Calculated properties

rock salt indium mononitride by r²SCAN (remark: without LO-TO splitting) => highest zone-center phonon 284 cm⁻¹; vs experimental value: InN (F-43m): highest zone-centre phonon 457 cm⁻¹ (film, Raman scattering)
HfCu2Al (#99), using the TiCu2Al cell parameters by PET-OMat-S (machine-learned potential) (remark: without LO-TO splitting) => highest zone-center phonon 316 cm⁻¹
WMoSe4 (#187) by SevenNet-0+D3(BJ) (machine-learned potential) (remark: without LO-TO splitting) => highest zone-center phonon 343 cm⁻¹
platinum disulphide (PtS2) (#164), ε_[11-20] = -1%, uniaxial by PBE+D3(BJ) (remark: without LO-TO splitting) => highest zone-center phonon 332 cm⁻¹; vs experimental value: PtS2 (P-3m1): highest zone-centre phonon 343 cm⁻¹ (film, Raman)
Mn2Fe5 (#166) by MEAM (force field) (remark: without LO-TO splitting) => highest zone-center phonon 247 cm⁻¹
h-BN (P63/mmc), -1% biaxial strain in the (0001) plane by GFN1-xTB (tight binding) (remark: without LO-TO splitting) => highest zone-center phonon 1316 cm⁻¹; vs experimental value: unstrained BN (hexagonal, AA' stacking, P63/mmc): highest zone-centre phonon 1366 cm⁻¹ (Raman spectroscopy)
alpha-zirconium (#194), biaxial ε∥ = -1.5%, (10-10) plane by EAM (force field) (remark: without LO-TO splitting) => highest zone-center phonon 183 cm⁻¹
SrMgFeH6 (#216) by PBEsol (remark: without LO-TO splitting) => highest zone-center phonon 1752 cm⁻¹